DFT results

| Formula | Symmetry | System | Functional | Result | experiment |
|---|---|---|---|---|---|
| tetragonal Fe4Ir | I4/m | +2% [110] uniaxial strain | hybrid DFT (HSE06) | calculated band-gap energy 0.00 eV | - |
| tetragonal PtCu2Al | P4/mmm | - | MACE-MPA-0 (machine-learned potential) | G_Hill 59.53 GPa; Hill Young's modulus EH 159.7 GPa; Γ-point frequency of the computational cell's topmost phonon branch 288.1 1/cm; ν (Hill average) 0.342 | - |
| tetragonal BeMgGe2As4 | I-42m | - | rVV10 | formation energy from the elements -0.17 eV atom⁻¹ | - |
| cubic Ca6TiS8 | Fm-3m | - | hybrid DFT (HSE06) | calculated smallest direct gap 2.569 eV | - |
| cubic titanium dioxide | Fd-3m | - | DFT-PBEsol | mean atomic volume 24.1 A^3/atom | TiO2 (P42/mnm): volume = 10.41 Å³/atom (diffraction) |
| tetragonal K2HgSnSe4 | I-42m | -3% isotropic strain within the (001) plane | DFT (r2SCAN) | mean atomic volume 27.6 A^3/atom | unstrained K2HgSnSe4 (I-42m): volume = 28.27 Å³/atom (diffraction) |
| tetragonal Fe4Pt5 | I4/mmm | - | hybrid DFT (HSE06) | magnetic moment per atom 1.78 μB per atom | - |
| tetragonal LuPd2Si2 | I4/mmm | - | SevenNet-l3i5 (machine-learned potential) | formation energy from the elements -0.90 eV atom⁻¹ | - |